Ca4Ta6O19 in I23
functional: G0W0 with spin-orbit coupling
computed band gap: 4.8 eV

hexagonal Ti10Ge3As3 in P-62m, no. 189
functional: DFT (LDA)
computed band gap: 0.0 eV

orthorhombic ordered Mg0.5Zn0.5Se in Pmn2_1, no. 31
functional: DD-RSH-CAM with spin-orbit coupling
computed band gap: 3.7 eV

In4Sb3P in Pmm2
functional: DFT-HSE06
computed band gap: 0.2 eV

X2-LSO
functional: DFT-HSE06
computed band gap: 6.3 eV
experiment: optical gap = 6.6 eV (8 K)

HgZn2SeS2 in Cmc21
functional: r²SCAN+rVV10
computed band gap: 1.3 eV

tetragonal Fe5Ni7 in P4/mmm, no. 123
functional: DFT-r2SCAN
computed band gap: 0.0 eV

orthorhombic InSbTe3 in Pnma, no. 62
functional: G0W0 with spin-orbit coupling
computed band gap: 0.8 eV